| Crystal | Symmetry | Case | Theory | Cell volume per atom [Å³ per atom] | experiment |
|---|---|---|---|---|---|
| LiMgLa2Ru2Si4 | C222 | biaxially strained by +1.5% in the (001) plane | PBEsol | 18 | - |
| CoNiW2P4 | P-3m1 | P = 3 GPa | r2SCAN | 13 | - |
| TaWMo2S8 | P3m1 | - | HSE06+D3(BJ) | 17 | - |
| Cr2FeGaN | P4/mmm | - | PBEsol | 11 | - |
| Li2MgSiTe4 | I-4 | - | BEEF-vdW | 31 | - |
| yttrium fluoroselenide (YSeF) | P63/mmc | - | PBEsol | 21 | YSeF (Pnma): volume = 21.28 Å³/atom (diffraction) |
| Hf2Mn4Al3 | P-3m1 | FM state | WC | 14 | - |
| Ni3AlSn2 | P4/mmm | P = 2.5 GPa | r2SCAN-L | 14 | - |